Calculated properties

Q: What does RPBE give for RuPt2Ni3Si3 in Amm2 (remark: doubtful: it includes the strain energy of another functional's geometry)?
A: The formation energy from the elements is -0.50 eV/atom.

Q: What does DFT-r2SCAN give for LaPb2TaO6 in #12 ((001) biaxial strain, ε∥ = +2.4%, ε⊥ = 0)?
A: The harmonic average of the effective mass of holes over crystal directions is 0.929 mₑ, the E_strained − E_unstrained is 13.25 meV atom⁻¹ and the mean in-plane stress (negative in compression) is 5.783 GPa.

Experimentally, InSe (R3m) has a band gap of 1.22 eV (modulated reflectance at room temperature).
Task: estimate the vdW-DF2 result for 3R-indium monoselenide.
Answer: calculated Eg 0.17 eV

Task: estimate the DFT-PBEsol result for calcium metaplumbate in #221.
Answer: ρ 6.630 g/cm^3, mean NN distance 2.273 Å, unit-cell edge length a 4.197 Å and Ca-site bond length averaged over the 12 nearest neighbours 2.968 Å

Task: estimate the rVV10+SOC result for In2Al4N3Sb3 in #156 (at p = 4 GPa).
Answer: V/N 18.6 Å^3/atom

Q: What does PET-OMat-S (machine-learned potential) give for ZrSiC2 in #6?
A: The compression modulus is 177 GPa.

Q: What does mBJ give for Sn3SiO8 in R-3 (+3% uniaxial strain along [11-20]) (remark: doubtful)?
A: The harmonic average of the effective mass of holes over crystal directions is 2.295 mₑ.

Task: estimate the DFT-PBE result for Sr2SbNbO6 in Amm2 (remark: doubtful).
Answer: harmonic average of the effective mass of holes over crystal directions 1.992 mₑ

Q: What does DFT-PBEsol give for half-Heusler ScAuSn in F-43m (+3% uniaxial strain along [001], other dimensions held)?
A: The lowest Γ-point phonon frequency excluding acoustic modes (imaginary reported as negative) is 149.2 1/cm.

Q: What does SevenNet-0 (machine-learned potential) give for CoPtGeSi in #31?
A: The compression modulus is 147 GPa.

Task: estimate the PET-OMAD-S (machine-learned potential) result for chalcopyrite MgSiP2 in I-42d (+1.5% biaxial strain in the (001) plane).
Answer: E_strained − E_unstrained 1.996 meV atom⁻¹ and mean in-plane stress (negative in compression) 0.974 GPa

Measurements on AlCu (C2/m) find a volume of 14.03 Å³/atom (diffraction).
Q: What does PET-MAD-S 1.6 (machine-learned potential) give for AlCu in #166?
A: The V/N is 13.4 Å^3/atom.

Task: estimate the MACE-MPA-0 (machine-learned potential) result for VNbO4 in Cmmm (-4.5% uniaxial strain along [100]).
Answer: E_strained − E_unstrained 26.79 meV atom⁻¹ and uniaxial normal stress (compression negative) -16.87 GPa

Q: What does DFT-PBE give for MgCdZnO3 in #44 (-3% uniaxial deformation along [100])?
A: The distance from O to its farthest first-shell neighbor is 2.216 Å and the average Poisson strain is 1.015 %.

Q: What does DFT-PBE give for HfZrN2 in #187?
A: The DOS within ~0.2 eV of EF is 0.253 states/eV per atom.

Q: What does MACE-MPA-0 (machine-learned potential) give for SnSi2Ge3 in #8 (ordered Cm structure)?
A: The speed of sound (longitudinal, polycrystalline) is 4.764 km/s, the isotropic aggregate VS is 2.566 km/s and the elastic Debye temperature θD is 295.8 K.